[v2-sregTM] trimanganese silicide (space group Fm-3m, No. 225), -1% uniaxial strain along [111]: density of states N(E) averaged over approximately E_F ± 0.2 eV = 0.570 states/eV per atom, average Fermi velocity = 2.406 10⁵ m/s, spin polarization near the Fermi level = -55.50 %, maximum spin magnetic moment on a single atom = 1.470 Bohr magnetons [measured: unstrained Mn3Si (Fm-3m): ordered moment = 1.72 μB (single crystal, for Mn, single-crystal neutron diffraction)]
[LDA] manganese ditelluride (space group Cmce, No. 64), +0.8% biaxial strain in the (001) plane: density of states N(E) averaged over approximately E_F ± 0.2 eV = 0.717 states/eV per atom, spin polarization near the Fermi level = -47.56 %, maximum spin magnetic moment on a single atom = 2.326 Bohr magnetons, strain energy = 0.802 meV/atom, average in-plane normal stress (+ tensile, − compressive) = 0.670 GPa [measured: unstrained MnTe2 (cubic, Pa-3): ordered moment = 5 μB (for Mn, 4.2 K)]